DFT results

* Rb3VO4 (Pmmn): r²SCAN energy of formation -2.34 eV/atom
* TmPtAs (P63/mmc): r²SCAN energy of formation -1.35 eV/atom
* Y2Ir2Cd (Immm): r²SCAN energy of formation -0.76 eV/atom
* TbNi2Sb2 (P4/nmm): r²SCAN energy of formation -0.61 eV/atom
* ErScCl6 (R-3): r2SCAN+rVV10 energy of formation -2.56 eV/atom
* monoclinic TaWSi$_4$ (C2/m): r²SCAN energy of formation -0.35 eV/atom
* orthorhombic LuSBr (Pmmn): r2SCAN+D4 energy of formation -2.24 eV/atom
* NiAs-type NiBi: r²SCAN energy of formation 0.02 eV/atom; vs measured: formation enthalpy = -0.03835 eV/atom (298.15 K, solution calorimetry in liquid Bi)
* BaRh2 (I41/amd): GGA-PBEsol energy of formation 0.08 eV/atom
* orthorhombic Lu$_2$BeO$_4$ (Pnma): r²SCAN energy of formation -3.57 eV/atom
* tetragonal SrSnAs$_2$ (I4/mcm): r2SCANh energy of formation -0.73 eV/atom
* quartz-type AlAsO$_4$: r²SCAN energy of formation -2.17 eV/atom; vs measured: formation enthalpy = -2.4721 eV/atom (298.15 K)
* orthorhombic CrO$_3$ (Ama2): r²SCAN energy of formation -1.64 eV/atom; vs measured: formation enthalpy = -589.5 kJ/mol (orthorhombic, 298 K)
* monoclinic In(OH)$_3$ (Cc): r²SCAN energy of formation -1.35 eV/atom; vs measured: In(OH)3 (Im-3): formation enthalpy = -895.4 kJ/mol (298 K)
* half-Heusler NbRuSb (F-43m): r2SCAN+rVV10 energy of formation -0.52 eV/atom
* monoclinic Gd$_2$O$_3$: r²SCAN energy of formation -3.70 eV/atom; vs measured: formation enthalpy = -1819.6 kJ/mol (monoclinic, 298 K)
* monoclinic Cs$_3$ScICl$_5$ (C2/c): r2SCAN+rVV10 energy of formation -2.35 eV/atom
* monoclinic TlBi(AsO$_4$)$_2$ (Pm): r2SCAN+rVV10 energy of formation -1.28 eV/atom
* Na2SnTeO6 (P-31c): r²SCAN energy of formation -1.65 eV/atom
* SrAs2O6 (P-31m): r²SCAN energy of formation -1.93 eV/atom
* triclinic HgI$_3$Cl (P1): r2SCAN+rVV10 energy of formation -0.33 eV/atom
* hexagonal TiCoGe (P-62m): r²SCAN energy of formation -0.57 eV/atom
* monoclinic Ca$_2$MgO$_2$Br$_2$ (P2$_1$/m): r2SCAN+rVV10 energy of formation -2.56 eV/atom
* AgAuBe68 (P-6): r²SCAN energy of formation 0.02 eV/atom